{"formula": "In3Al2P4N", "sg": "Imm2", "xc": "PET-OMAD-S (machine-learned potential)", "cell volume per atom [Å^3/atom]": 20.8}
{"formula": "SrOBr", "sg": "C2/m", "case": "at a pressure of 1.5 GPa", "xc": "r²SCAN+D3(BJ)", "cell volume per atom [Å^3/atom]": 22.0}
{"formula": "Sr4Sn4As3P", "sg": "Cm", "xc": "MACE-MPA-0 (machine-learned potential)", "remark": "doubtful: the cell and its end members may not have kept one structure", "enthalpy of mixing ΔH_mix from the Cmcm end members SrSnAs and SrSnP [meV/atom]": 12.42}
{"formula": "Ba2AuN", "sg": "R-3m", "xc": "GGA-PBEsol", "polycrystalline shear modulus in the Voigt-Reuss-Hill approximation [GPa]": 18.28, "Young's modulus (Voigt–Reuss–Hill average) [GPa]": 47.96, "elastic constant C11 [GPa]": 60.64, "elastic constant C12 [GPa]": 30.58, "elastic constant C13 [GPa]": 30.34}
{"formula": "RuPtCuAl3", "sg": "Amm2", "xc": "HSE", "frequency of the lowest Γ-point optical mode (negative values denote imaginary frequencies) [cm^-1]": 69.17}
{"formula": "Pb7SnSe8", "sg": "P4/mmm", "xc": "PET-OMat-S (machine-learned potential)", "elastic constant C44 [GPa]": 12.72, "ν_VRH": 0.277, "longitudinal acoustic velocity (polycrystalline average) [km/s]": 3.080, "polycrystalline shear wave velocity [km/s]": 1.711, "θ_D^el [K]": 183.1}
{"formula": "Li2Al2Se3Te", "sg": "C2", "xc": "r²SCAN", "remark": "doubtful", "harmonic average of the effective mass of holes over crystal directions [m₀]": 0.618}
{"formula": "Sc4HfTiIn6", "sg": "I4/mmm", "xc": "DFT-LDA", "theoretical VBM–CBM gap [eV]": 0.00}
{"formula": "Nb2RhNiCu2Al2", "sg": "P-4m2", "xc": "r²SCAN", "N(E) within ~0.2 eV of E_F [states/eV per atom]": 0.387}
{"formula": "Si3P4", "sg": "Fd-3m", "xc": "optB86b-vdW", "remark": "doubtful: it includes the strain energy of another functional's geometry", "E_form [eV per atom]": -0.01}
{"formula": "TiIrZnCu", "sg": "F-43m", "xc": "HSE", "theoretical VBM–CBM gap [eV]": 0.00}
{"formula": "Y2AlN3", "sg": "P-3m1", "xc": "GGA-PBEsol", "elastic constant C33 [GPa]": 378.8, "elastic constant C44 [GPa]": 109.5, "ν_VRH": 0.278, "longitudinal acoustic velocity (polycrystalline average) [km/s]": 7.538, "polycrystalline shear wave velocity [km/s]": 4.182, "θ_D^el [K]": 600.9}
{"formula": "ordered AlAs0.4Sb0.6", "sg": "I-4m2", "case": "-2% isotropic strain within the (001) plane", "xc": "r²SCAN", "strain perpendicular to the (001) plane [%]": 1.875}
{"formula": "PtZn3", "sg": "P4/mmm", "xc": "PET-OMAD-S (machine-learned potential)", "remark": "doubtful: it relaxed to a cell whose proportions differ from the given one's by over 8%", "max. Γ phonon freq. (computed cell) [cm^-1]": 194.9}
{"formula": "KTlInNbTe4", "sg": "I222", "xc": "r²SCAN", "cell volume per atom [Å^3/atom]": 36.9}
{"formula": "carbon dioxide (CO2)", "sg": "C2/c", "xc": "DFT-LDA", "cell volume per atom [Å^3/atom]": 12.2, "observed": "CO2 (Pa-3): volume = 14.82 Å³/atom (150 K, diffraction)"}
{"formula": "AlGa3Se4F4", "sg": "P3m1", "xc": "HSE06+D3(BJ)", "theoretical minimum direct energy gap [eV]": 3.838, "polycrystalline shear modulus in the Voigt-Reuss-Hill approximation [GPa]": 19.06, "Young's modulus (Voigt–Reuss–Hill average) [GPa]": 48.09, "elastic constant C11 [GPa]": 91.36, "elastic constant C12 [GPa]": 28.97, "elastic constant C13 [GPa]": 15.49}
{"formula": "InAlPSb", "sg": "P222_1", "xc": "revTPSS", "harmonic average of the effective mass of holes over crystal directions [m₀]": 0.145}
{"formula": "Ta4GeSi7", "sg": "Pmm2", "xc": "HSE", "N(E) within ~0.4 eV of E_F [states/eV per atom]": 0.229}
{"formula": "BeZn3STe3", "sg": "R3m", "xc": "HISS", "theoretical VBM–CBM gap [eV]": 1.98}
{"formula": "NiMoO3", "sg": "R-3", "xc": "PBEsol+DMFT", "largest long-lived d-shell local moment in the paramagnetic state [μ_B]": 1.727, "instantaneous d-shell moment (maximum over sites) [μ_B]": 1.837}
{"formula": "BaSrPd2As2", "sg": "P-3m1", "xc": "MACE-MPA-0 (machine-learned potential)", "elastic constant C44 [GPa]": 25.96, "ν_VRH": 0.307, "longitudinal acoustic velocity (polycrystalline average) [km/s]": 3.909, "polycrystalline shear wave velocity [km/s]": 2.061, "θ_D^el [K]": 234.1}
{"formula": "barium pyrovanadate (Ba2V2O7)", "sg": "C2/m", "xc": "vdW-DF-C09", "effective mass of electrons [m₀]": 2.00}
{"formula": "Cd3Al2GaSb3Te3", "sg": "Cm", "xc": "GGA-PBEsol", "remark": "doubtful", "ε(0)": 13.9}
{"formula": "Cs2LiAuF6", "sg": "I4/mmm", "case": "shear strain of +2.25% between the [110] and [001] directions", "xc": "GGA-PBEsol", "remark": "without LO-TO splitting", "highest Γ-point phonon frequency [cm^-1]": 583}
{"formula": "InGa4N2As3", "sg": "R3m", "xc": "GGA-PBEsol", "E_form [eV per atom]": -0.10}
{"formula": "Cd4Hg2S4TeSe", "sg": "P1", "xc": "DFT-LDA", "E_form [eV per atom]": -0.46}
{"formula": "rubidium hafnium chloride (Rb2HfCl6)", "sg": "R-3", "xc": "GGA-PBEsol", "volumetric mass density [g/cm^3]": 3.625, "average nearest-neighbor distance ⟨d_NN⟩ [Å]": 2.686, "cell parameter a [Å]": 7.142, "cell parameter along the c axis [Å]": 17.49, "average Hf-site bond length (6 nearest neighbors) [Å]": 2.441}
{"formula": "YHBrI", "sg": "P63mc", "case": "+1% uniaxial strain along [0001]", "xc": "r²SCAN+D3(BJ)", "cell volume per atom [Å^3/atom]": 24.6}
{"formula": "SrLa2ZnO5", "sg": "I4/mcm", "xc": "GGA-PBEsol", "effective mass of electrons [m₀]": 0.84}
{"formula": "CrFeB8", "sg": "P2/m", "xc": "PET-OMAD-S (machine-learned potential)", "polycrystalline shear modulus in the Voigt-Reuss-Hill approximation [GPa]": 210.6, "Young's modulus (Voigt–Reuss–Hill average) [GPa]": 500.2, "max. Γ phonon freq. (computed cell) [cm^-1]": 913.4, "enthalpy of mixing ΔH_mix from the Pnnm end members FeB4 and CrB4 [meV/atom]": -6.339, "ν_VRH": 0.187, "longitudinal acoustic velocity (polycrystalline average) [km/s]": 10.98}
{"formula": "In2GeTe4", "sg": "C2/m", "xc": "MACE-MPA-0 (machine-learned potential)", "remark": "without LO-TO splitting", "highest Γ-point phonon frequency [cm^-1]": 137}